Calculated properties

| Formula | Space group | Case | Theory | Remark | Result | measured |
|---|---|---|---|---|---|---|
| epsilon-iron monosilicide | P213 | - | GW (G0W0 from PBEsol) | doubtful: the gap is so narrow that the bands may be crossed or inverted | calculated lowest direct bandgap 0.149 eV | smallest direct gap 0.07 eV (cubic FeSi (B20), single crystal, 7 K, spectroscopic ellipsometry) |
| orthorhombic W2MoO9 | Cmmm | uniaxial strain ε = -1% along [100] | DFT (PBE) | - | longest Mo bond length in the first coordination shell 1.915 Å; average transverse strain 0.136 % | - |
| rhombohedral LiICl2 | R-3m | - | GW (G0W0 from LDA) | - | calculated lowest direct bandgap 4.143 eV | - |
| tetragonal Sb2Te | P4/nmm | - | PBEsol+D3(BJ) | - | electronic DOS in a window of about ±0.2 eV centered on the Fermi energy 0.507 states/eV per atom | - |